Calculated properties

formula; symmetry; case; method; remark; result; lab value
Ti2TaGe2Si4; C222; -; r2SCAN meta-GGA; -; N(E) within ~0.2 eV of EF 0.283 states/eV per atom; -
Li3AgBr3I; Cm; -; PET-OMat-S (machine-learned potential); -; frequency of the lowest Γ-point optical mode (negative values denote imaginary frequencies) 38.95 1/cm; -
1T-niobium ditelluride; -; -; vdW-DF2; -; "N(E) within ~0.2 eV of EF 0.830 states/eV per atom; average vF 3.317 10⁵ m/s"; -
MoS3TeTi; #156; under 4 GPa; rVV10; -; "N(E) within ~0.2 eV of EF 0.562 states/eV per atom; spin polarization ratio near the Fermi energy 49.32 %; maximum atom-resolved spin moment 0.383 μB"; -
InN4Sc2Y; #111; -; PET-MAD-S 1.6 (machine-learned potential); -; compression modulus 129 GPa; -
Co4NbRh; #216; -; HSE06 hybrid DFT; -; magnetic moment 1.3 μB per atom; -
BiGaIn3P3; #8; -; DFT (PBEsol); -; frequency of the lowest Γ-point optical mode (negative values denote imaginary frequencies) 18.88 1/cm; -
AuBaBiSr; #216; -; r2SCAN meta-GGA; -; electron effective mass 0.15 mₑ; -
AsB4PSb2; #25; under 6 GPa; r2SCAN meta-GGA; -; average volume per atom 15 Å^3/atom; -
YCuSn; P63mc; -; HISS+SOC; -; N(E) within ~0.2 eV of EF 0.100 states/eV per atom; -
anticotunnite lithium oxide; -; -1% uniaxial strain parallel to [010]; r2SCAN+D4; -; average volume per atom 7 Å^3/atom; unstrained Li2O (Fm-3m): volume = 8.22 Å³/atom (diffraction)
K2Li2Se4Ti; #21; -; vdW-DF; -; average volume per atom 29 Å^3/atom; -
RbCl2F; P4/mmm; -0.5% uniaxial strain along [100]; DFT (PBEsol); -; average volume per atom 27 Å^3/atom; -
AgAuPt2Zr8; #139; -; r2SCAN meta-GGA; -; heat of formation -0.5 eV atom⁻¹; -
AsRhSe; #198; -; PET-OMAD-S (machine-learned potential); -; compression modulus 135 GPa; -
Hf2PdSi2; Immm; at 1.5 GPa; DFT (PBEsol); -; average volume per atom 16 Å^3/atom; -
Au4Sn3GeAs4; P1; -; B1WC; doubtful: it includes the strain energy of another functional's geometry; ΔH_mix relative to AuSnAs (C2) and AuGeAs (C2) 7.362 meV/atom; -
CaCdN4Si2; #82; -; DFT (PBEsol); -; elastic Debye temperature θD 580.1 K; -
Al2In3N8Sc3; #10; -; CAM-B3LYP; -; calculated direct band gap 6.303 eV; -
RuTi3; #225; -; LDA (VWN); -; "N(E) within ~0.2 eV of EF 1.875 states/eV per atom; average vF 2.931 10⁵ m/s; maximum atom-resolved spin moment 0.000 μB"; -
BVO; #5; -; HSE06 hybrid DFT; -; calculated band gap Eg 4.3 eV; -
W2TiCr3; Amm2; -; HSE06 hybrid DFT; -; heat of formation 0.5 eV atom⁻¹; -
Cd4SSeTe2; R3m; -0.5% biaxial strain in the (0001) plane; HSE06 hybrid DFT; -; "unit-cell parameter a 4.423 Å; lattice constant c 43.83 Å; ρ 5.474 g/cc; ⟨dNN⟩ 2.675 Å; d_min(Se–first shell) 2.650 Å; longest Se bond length in the first coordination shell 2.687 Å"; -
CuZn2Zr3; #123; -; MACE-MPA-0 (machine-learned potential); -; average volume per atom 18 Å^3/atom; -
CaCoO8S2; #12; -; MGGAC; -; magnetic moment 0.2 μB per atom; -
H3LiOS; #12; -; r2SCAN+D3(BJ); -; heat of formation -0.9 eV atom⁻¹; -
CuPt2W; #123; biaxially strained by -0.75% in the (100) plane; TM; -; calculated band gap Eg 0.0 eV; -
Al4AsSb3; #121; -; DFT (PBEsol); doubtful; "average high-frequency dielectric constant 11.49; static refractive index n(0) averaged over directions 3.389"; -
CsAlTe2; C2/c; -; r2SCAN+D3(BJ); -; heat of formation -1.0 eV atom⁻¹; -
GaNbRu3Ti; #38; -; MACE-MPA-0 (machine-learned potential); without LO-TO splitting; highest phonon wavenumber at q = 0 (without LO–TO splitting) 269 1/cm; -
Al4As2PSb; #160; under 1.5 GPa; r2SCAN meta-GGA; -; average volume per atom 23 Å^3/atom; -
PbSnTe4Zn2; #12; -; DFT-LDA; -; N(E) within ~0.2 eV of EF 0.281 states/eV per atom; -